formula	space group	system	theory	theoretical band gap [eV]	lab value
PbO	P6₃mc	2D sheet, 2L	vdW-DF-cx	1.92	bulk PbO (tetragonal alpha-PbO (litharge), P4/nmm): band gap 1.8 eV (single crystal, reflectivity)
Zn3HgSe4	Cm	-	HSE06	1.47	-
VNi	-	slab cut parallel to the (110) plane, approximately 9 Å thick, {100} in cubic notation, with cobalt replacing the outermost nickel	r²SCAN	0.00	-
InPS₂Se₂	C2	-	HSE12s	2.66	-